First-principles data

1. cubic strontium fluoride (Fm3̄m, No. 225): HSE06 calculated lowest direct band-gap energy E_dir 9.196 eV
2. Co₂NiSi₆ (cobalt nickel silicide) (I4/mmm, No. 139), (100)-oriented surface, 5.6 Å film: PBE work function Φ 4.94 eV
3. alpha-silicon nitride, S(N) (site 2 of 4), 1 in 16: SCAN (remark: doubtful: it includes the strain energy of another functional's geometry) substitution energy 6.68 eV
4. Si₅Ge₂CSn₂ (Imm2, No. 44): PET-MAD-S 1.6 (machine-learned potential) incompressibility 82 GPa
5. γ′-NbCo₃: vdW-DF-cx (remark: doubtful: it includes the strain energy of another functional's geometry) ΔE_f -0.22 eV per atom [experiment: NbCo3 (phase not stated): formation enthalpy -14.1 kcal/mol (298 K)]
6. HfSn₂S₆ (hafnium tin sulfide), sheet: revPBE average electron effective mass 0.35 m_0
7. In₃P₂As (P3̄m1, No. 164): GFN1-xTB (tight binding) single-crystal elastic constant C44 93.17 GPa, Poisson's ratio from the Hill-averaged bulk and shear moduli 0.301
8. potassium triselenide (Cmc2₁, No. 36): PBE frequency of the highest optical mode at Γ in the computed cell 235.2 cm^-1
9. GaAlN2 (P3m1), (11-20) surface, 6.3 Å film: PBE electron affinity χ 3.69 eV
10. GeSc2Te4 (I-4m2): r2SCAN lattice constant a 5.907 Å, c-axis lattice parameter 11.70 Å, theoretical density 5.472 g cm⁻³, mean nearest-neighbour (NN) spacing 2.906 Å, mean bond length at the Sc site for 6-fold coordination 2.935 Å
11. In₂AlPAs₂ (010) surface (Cm, No. 8), 8.2 Å film: LDA specific surface energy 0.75 J m⁻²
12. molybdenum diselenide, substitutional vanadium on the molybdenum site in a sheet, 25% V: HSE06 valence band maximum below the vacuum level 5.90 eV
13. In3Al2GaP3As3 (Cm): PBEsol ΔE_f -0.31 eV per atom
14. Ga₂AlPAs₂ (010) surface (Imm2, No. 44), 11.9 Å film: LDA (remark: doubtful: it includes the strain energy of another functional's geometry) specific surface energy 0.82 J m⁻²
15. nickel disilicide (R3̄m, No. 166), Sb(Si), under -2% of biaxial strain in the (111) plane, 25% Sb: PBE density of states within about 0.4 eV of the Fermi energy 0.378 states/eV per atom
16. Ti₂WMoTe₈ (titanium tungsten molybdenum telluride) (P3m1, No. 156), I(Te) (site 1 of 8), 1 in 24: rev-vdW-DF2 (remark: doubtful) c-axis lattice parameter 27.89 Å
17. Hf₂TiNiSi₄ (hafnium titanium nickel silicide) (Pm, No. 6): PET-OMat-S (machine-learned potential) Voigt–Reuss–Hill shear modulus 44.03 GPa, Young's modulus (Voigt–Reuss–Hill average) 116.9 GPa, frequency of the highest optical mode at Γ in the computed cell 428.9 cm^-1, energy relative to the composition-weighted average of Ti₃NiSi₄ and Hf₃NiSi₄ in their Pm forms 15.65 meV/atom, Poisson's ratio from the Hill-averaged bulk and shear moduli 0.327, isotropic aggregate V_P 4.753 km/s
18. GeSb2Te4 (R3m), As substituting for Te (next to 3 Sb), 1 in 16: LDA substitution energy 0.27 eV
19. GeSi5N8 (Pm): r²SCAN0 calculated widest band gap in the vicinity of the Fermi level 6.715 eV, calculated HOMO-LUMO gap 6.715 eV
20. WMoSTe₃ (C2/m, No. 12), sheet, 2 layers: rVV10 energy of cleavage 0.48 J m⁻²
21. Zn₄Hf₃ZrO₁₂ (zinc hafnium zirconium oxide) (R3, No. 146): SevenNet-l3i5 (machine-learned potential) incompressibility 145 GPa
22. SnPb3O4 (I4mm), sheet, 2 layers: r²SCAN+rVV10 (remark: doubtful) valence band maximum below the vacuum level 3.63 eV
23. Si₈GeC₅Sn₂ (Cm, No. 8): GFN1-xTB (tight binding) density of states within about 0.4 eV of the Fermi energy 0.125 states/eV per atom, energy relative to the composition-weighted average of Si₄Ge₃Sn and Si₄C₃Sn in their P3m1 forms 76.69 meV/atom
24. CGeSi4 (Imm2), (010) surface, 7.2 Å film: PBEsol specific surface energy 1.16 J m⁻²
25. L12 Fe₃Pt (111) surface, 6.5 Å film: PBEsol magnetic moment per atom 2.28 μB/atom
26. ZnCd₃O₄ (zinc cadmium oxide) (P4̄3m, No. 215): HSE06 (remark: doubtful: it includes the strain energy of another functional's geometry) energy relative to the composition-weighted average of ZnO and CdO in their F4̄3m forms 16.89 meV/atom
27. α-sodium disulfide: PET-OMAD-S+D3(BJ) (machine-learned potential) V/N 20.8 A^3/atom [experiment: NaS (R-3m): volume 26.23 Å³/atom (diffraction)]
28. palladium ditelluride (Pa3̄, No. 205): r2SCAN ΔE_f -0.29 eV per atom [experiment: PdTe2 (P-3m1): formation enthalpy -75.75 kJ/mol (298.15 K, solution calorimetry)]
29. WMoTe₄ (tungsten molybdenum telluride) (Pmma, No. 51), sheet, 2 layers: rVV10 energy of cleavage 0.47 J m⁻²
30. Mo₂GaC MAX phase (P6₃/mmc, No. 194), neutral V(Ga), 32-atom cell: r2SCAN average outward relaxation of the first-neighbor shell around the defect 0.002 Å, maximum change in position of a host atom 0.044 Å
31. PdSeS (P21/c): PBEsol unit cell dimension b 5.639 Å, c-axis lattice parameter 5.743 Å, theoretical density 6.192 g cm⁻³, mean nearest-neighbour (NN) spacing 2.289 Å, interaxial angle β in the conventional cell 91.54 °, mean bond length at the Pd site for 4-fold coordination 2.404 Å
32. InAlN₂ (indium aluminum nitride) (Pmn2₁, No. 31), (100)-oriented surface, 9.9 Å film: HSE06@PBE valence band maximum below the vacuum level 6.35 eV